First-principles data

| Compound | Space group | System | Theory | Remark | ω_max(Γ) [1/cm] | experiment |
|---|---|---|---|---|---|---|
| CoGa2Al6 | P-62m | - | HSE | without LO-TO splitting | 330 | - |
| BaAg2 | P6/mmm | - | PET-OMAD-S (machine-learned potential) | without LO-TO splitting | 133 | - |
| AgIn2AsSe2 | I-4m2 | - | GGA-PBEsol | without LO-TO splitting | 216 | - |
| Li2ZnBr2I2 | P1 | - | r²SCAN | without LO-TO splitting | 324 | - |
| La2FeAlO6 | P4/mmm | - | MACE-MPA-0 (machine-learned potential) | without LO-TO splitting | 567 | - |
| NiAl7 | I4/mmm | - | GGA-PBEsol | without LO-TO splitting | 367 | - |
| BaCa3Zn2N2As2 | Pm | - | PET-OMat-S (machine-learned potential) | without LO-TO splitting | 588 | - |
| Ni2AuAl | P4/mmm | - | GGA-PBEsol | without LO-TO splitting | 314 | - |
| FeIrO4 | I4_1md | - | MACE-MPA-0 (machine-learned potential) | without LO-TO splitting | 623 | - |
| HfTi2PdNi3As4 | Pm | - | MACE-MPA-0 (machine-learned potential) | without LO-TO splitting | 266 | - |
| MgSiO3 | P2_1/c | +1% biaxial strain in the (100) plane | GGA-PBEsol | without LO-TO splitting | 1117 | unstrained MgSiO3 (R-3): highest zone-centre phonon 802 cm⁻¹ (powder, 293 K, Raman spectroscopy) |
| CuGeO3 | R3c | - | SevenNet-l3i5 (machine-learned potential) | without LO-TO splitting | 616 | CuGeO3 (orthorhombic, Pmma): highest zone-centre phonon 880 cm⁻¹ (powder, 300 K, FT-Raman spectroscopy) |